Simulation summary

cubic SeZn [Fm-3m, cubic], +2% biaxial strain in the (001) plane; HSE03; mean atomic volume 19 Å3/atom; vs observed: unstrained SeZn (F-43m): volume 22.76 Å³/atom (diffraction)